Simulation summary

CuAgAl2O4 in I-4
functional: r2SCAN meta-GGA
ρ_calc: 5.089 g/cm³
mean nearest-neighbour distance: 1.886 Å
a: 4.775 Å
unit cell dimension c: 8.280 Å
average distance from Ag to its 4 nearest neighbors: 2.322 Å
average distance from Cu to its 4 nearest neighbors: 2.188 Å

Rb2MgZnSTe2 in Cm
functional: r2SCAN meta-GGA
ρ_calc: 3.958 g/cm³
mean nearest-neighbour distance: 2.719 Å
a: 14.03 Å
cell length b: 4.465 Å
unit cell dimension c: 8.575 Å
conventional unit cell angle β: 121.2 deg

TlCuHfSe3 in Cmcm
functional: DFT (PBEsol)
ρ_calc: 8.351 g/cm³
mean nearest-neighbour distance: 2.590 Å
a: 3.783 Å
cell length b: 14.41 Å
unit cell dimension c: 9.974 Å
average distance from the Tl site to its 12 nearest neighbors: 3.436 Å
experiment: a = 3.831, b = 14.409, c = 10.124 Å (single crystal, single-crystal X-ray diffraction, on the paper's own axes)

RaSrSeTe in R3m
functional: HSE06 hybrid DFT
ρ_calc: 5.597 g/cm³
mean nearest-neighbour distance: 3.306 Å
a: 4.766 Å
unit cell dimension c: 23.54 Å
average distance from the Ra site to its 6 nearest neighbors: 3.471 Å